Simulation summary

| Formula | Space group | Case | Method | Remark | Result | measured |
|---|---|---|---|---|---|---|
| dinickel germanide | P63/mmc | at 6 GPa | DFT-LDA | - | electronic DOS in a window of about ±0.2 eV centered on the Fermi energy 0.584 states/eV per atom | - |
| Bi2AlGaO6 | R-3 | at 15 GPa | GGA-PBE | - | calculated minimum vertical band gap 2.607 eV | - |
| lonsdaleite (carbon) | - | +0.8% biaxial strain in the (0001) plane | LCBOP (force field) | - | V/N 6 Å³ per atom | unstrained C (P63/mmc): volume 5.56 Å³/atom (diffraction) |
| KLaHf2O6 | P4/mmm | - | revTPSS | doubtful: it includes the strain energy of another functional's geometry | E_form -3.3 eV/atom | - |